Simulation summary

1. Pt2Co2Ga3Al3 [Pm]: PET-OMat-S (machine-learned potential) E$_{form}$ -0.6 eV per atom
2. ZrHfBr$_{4}$Cl$_{4}$ [P2]: r2SCAN (remark: doubtful: it includes the strain energy of another functional's geometry) E$_{form}$ -1.9 eV per atom
3. rock-salt RbH [Fm-3m]: PBEsol E$_{form}$ -0.2 eV per atom; vs experiment: formation enthalpy -52.3 kJ/mol (powder, tabulated standard enthalpy of formation)
4. Sn$_{3}$SiGe$_{2}$C$_{2}$ [P3m1]: LDA (remark: doubtful: it includes the strain energy of another functional's geometry) E$_{form}$ 0.5 eV per atom
5. ZrCo$_{2}$Si$_{2}$ [I4/mmm]: LDA E$_{form}$ -0.9 eV per atom
6. cubic argentous oxide [Pn$\bar{3}$m]: PBEsol E$_{form}$ 0.0 eV per atom; vs experiment: formation enthalpy -31 kJ/mol (298 K, Kubaschewski thermochemical tables)
7. Sc$_{3}$PO$_{7}$ [R3m]: SevenNet-0 (machine-learned potential) E$_{form}$ -3.2 eV per atom
8. Cd2Hg2SSe3 [Pm]: PBE E$_{form}$ -0.4 eV per atom
9. HfSnO4 [Cmmm]: LAK (remark: doubtful: it includes the strain energy of another functional's geometry) E$_{form}$ -3.0 eV per atom
10. WNbSe$_{4}$ [Cm]: LDA (remark: doubtful: it includes the strain energy of another functional's geometry) E$_{form}$ -0.7 eV per atom
11. SnNi$_{3}$ [Pmmn]: LDA (remark: doubtful: it includes the strain energy of another functional's geometry) E$_{form}$ -0.2 eV per atom; vs experiment: SnNi3 (LT, P63/mmc): formation enthalpy -99.6 kJ/mol (298 K, nominal composition Ni0.74Sn0.26, tin solution calorimetry)
12. Al$_{4}$GaP$_{4}$As [Cm]: PBE E$_{form}$ -0.6 eV per atom